According to DFT-r2SCAN, ZrMn₆Ge₆ in P6/mmm, No. 191 (parallel spin alignment) (remark: doubtful) has a spin polarisation in the vicinity of the Fermi level of -7.86 %.
At the DFT-r2SCAN level, Ru₃RhCo₆ in P3m1, No. 156 ([1-100] axis strained uniaxially by +3%) shows a spin polarisation in the vicinity of the Fermi level of -18.27 % and a maximum spin magnetic moment on a single atom of 2.037 μ_B.
At the DFT-PBEsol level, Ti3Cr2C2N3 in I4mm (at 4 GPa) (remark: doubtful) shows a spin polarisation in the vicinity of the Fermi level of 1.44 %.
According to DFT-HSE06, RuNi₂Pt₂Pd in I-4m2, No. 119 (remark: doubtful: the cells may be in different spin or electronic states, so their differences needn't come from the stated change) has a spin polarisation in the vicinity of the Fermi level of -6.07 % and a maximum spin magnetic moment on a single atom of 1.467 μ_B.
According to SCAN, LaCoZn3 in Pm-3m (at 10 GPa) (remark: doubtful) has a spin polarisation in the vicinity of the Fermi level of -2.36 %.
According to AM05, FeIr₂Al₃ in P4/mmm, No. 123 has a spin polarisation in the vicinity of the Fermi level of -18.58 % and a maximum spin magnetic moment on a single atom of 0.117 μ_B.
At the DFT-r2SCAN level, MnPd₈ in I4/mmm, No. 139 shows a spin polarisation in the vicinity of the Fermi level of -30.21 %, a G_VRH of 62.73 GPa, a VRH Young's modulus of 168.0 GPa, an elastic modulus C11 of 279.0 GPa, an elastic modulus C12 of 95.06 GPa and an elastic modulus C13 of 150.1 GPa.
According to DFT-HSE06, Mn₄AgC₂As in P-6m2, No. 187 has a spin polarisation in the vicinity of the Fermi level of 24.51 % and a maximum spin magnetic moment on a single atom of 3.734 μ_B.
At the DFT-r2SCAN level, Ba₂Ti₂O₅ in Pmmm, No. 47 (remark: doubtful) shows a spin polarisation in the vicinity of the Fermi level of 46.94 %.
At the DFT-r2SCAN level, MnOsSi₂ in P2₁, No. 4 (remark: doubtful) shows a spin polarisation in the vicinity of the Fermi level of -59.08 %.
At the MS-B86bl level, Zr₄VO₃N₂ in R-3m, No. 166 (remark: doubtful) shows a spin polarisation in the vicinity of the Fermi level of -7.64 %.
According to SCAN, CsIrF₆ in R-3m, No. 166 ([0001] axis strained uniaxially by +1.5%) has a spin polarisation in the vicinity of the Fermi level of -100 % and a maximum spin magnetic moment on a single atom of 1.282 μ_B.
According to DFT-r2SCAN, pyrochlore Lu2V2O7 in Fd-3m (at 2 GPa) has a spin polarisation in the vicinity of the Fermi level of 99.98 % and a maximum spin magnetic moment on a single atom of 1.009 μ_B. Experimentally, Lu2V2O7 (Fd-3m) at ambient pressure has an ordered moment of 0.95 μB (powder, for V, 5 K, SQUID saturation moment per V).
At the DFT-r2SCAN level, Nb₂CoIrPt₈ in P-4m2, No. 115 (remark: doubtful: the run may have ended in a false, metastable or unconverged electronic or spin state) shows a spin polarisation in the vicinity of the Fermi level of -43.63 %.
At the DFT-PBEsol level, Mn₃AlTe₆ in Pm, No. 6 (remark: doubtful) shows a spin polarisation in the vicinity of the Fermi level of 13.78 %.
At the SOGGA level, Hf₃FeIr₂ in P4/mmm, No. 123 (-2.4% (001) biaxial strain) shows a spin polarisation in the vicinity of the Fermi level of 9.09 %, a maximum spin magnetic moment on a single atom of 0.939 μ_B, a strain energy of 7.659 meV atom⁻¹ and a half-trace of the in-plane stress tensor (compression negative) of 1.561 GPa.
At the DFT-PBEsol level, Mg₄Co in Ibam, No. 72 shows a spin polarisation in the vicinity of the Fermi level of -34.17 % and a maximum spin magnetic moment on a single atom of 1.046 μ_B.
According to DFT-r2SCAN, SrCu₂AsF₈ in P-1, No. 2 has a spin polarisation in the vicinity of the Fermi level of -100 % and a maximum spin magnetic moment on a single atom of 0.427 μ_B.
According to DFT-r2SCAN, VO₂ (vanadium(IV) oxide) in Cmcm, No. 63 (+1.5% (001) biaxial strain) has a spin polarisation in the vicinity of the Fermi level of 99.52 % and a maximum spin magnetic moment on a single atom of 1.731 μ_B.
At the SCAN level, Ba₂CoB₂O₆ in R-3m, No. 166 (+3.6% (0001) biaxial strain) shows a spin polarisation in the vicinity of the Fermi level of -100 % and a maximum spin magnetic moment on a single atom of 2.686 μ_B.
According to SOGGA, Hf₂TiVO₈ in Imm2, No. 44 has a spin polarisation in the vicinity of the Fermi level of 96.84 % and a maximum spin magnetic moment on a single atom of 0.939 μ_B.
At the DFT-r2SCAN level, Rh4Co4Hg4Al3Ga in P-43m (at 3 GPa) shows a spin polarisation in the vicinity of the Fermi level of -26.91 % and a maximum spin magnetic moment on a single atom of 1.511 μ_B.
At the DFT-r2SCAN level, Y2Ni3MnGe4 in P-4m2 (-0.8% biaxial strain in the (001) plane) (remark: doubtful) shows a spin polarisation in the vicinity of the Fermi level of 4.92 % and a strain energy of 1.228 meV atom⁻¹.
According to mBEEF, MoS₂ (moly disulfide) in Pa-3, No. 205 (under 2 GPa) (remark: doubtful) has a spin polarisation in the vicinity of the Fermi level of -14.44 %.